At the rigid-ion Morse (force field) level, Ba2GeO4 (I4/mmm) (remark: without LO-TO splitting) shows a top zone-centre optical mode of 676 cm^-1.

According to GFN1-xTB (tight binding), InGaN2 (R3m) (remark: without LO-TO splitting) has a top zone-centre optical mode of 491 cm^-1.

At the PET-OMAD-S (machine-learned potential) level, Bi1 N1 Y2 (P4/nmm) (+1% isotropic strain within the (110) plane) (remark: without LO-TO splitting) shows a top zone-centre optical mode of 496 cm^-1.

According to DFT-PBEsol, Nb1 Sn1 Zr1 (I4/mmm) (remark: without LO-TO splitting) has a top zone-centre optical mode of 243 cm^-1.

According to DFT-PBEsol, Mg5 S3 Se1 Te1 (Imm2) (external pressure of 1 GPa) (remark: without LO-TO splitting) has a top zone-centre optical mode of 377 cm^-1.

In the lab, unstrained Cu1 I1 (F-43m) shows a highest zone-centre phonon of 126 cm⁻¹ (300 K, inelastic neutron scattering). At the DFT-PBEsol level, Cu1 I1 (F4̄3m) (lattice fixed to that of CuAt) (remark: without LO-TO splitting) shows a top zone-centre optical mode of 101 cm^-1.

According to DFT-PBEsol, As3 Ca4 Cu4 Sb1 (I4mm) (external pressure of 5 GPa) (remark: without LO-TO splitting) has a top zone-centre optical mode of 255 cm^-1.

According to DFT-r2SCAN, Mg1 S6 V2 (C2/m) (+3% isotropic strain within the (001) plane) (remark: without LO-TO splitting) has a top zone-centre optical mode of 535 cm^-1.

At the PET-OMat-S (machine-learned potential) level, Mg2CoAl3 (P63/mmc) (remark: without LO-TO splitting) shows a top zone-centre optical mode of 464 cm^-1.

At the DFT-PBEsol level, Pb1 Pd1 Ti6 (Pm3̄) (remark: without LO-TO splitting) shows a top zone-centre optical mode of 319 cm^-1.

According to DFT-PBEsol, As2 Na2 Zr1 (P3̄m1) (remark: without LO-TO splitting) has a top zone-centre optical mode of 217 cm^-1.

According to DFT-HSE06, CdY2Ag (P4/mmm) (+2.4% biaxial strain in the (001) plane, other dimensions held) (remark: without LO-TO splitting) has a top zone-centre optical mode of 142 cm^-1.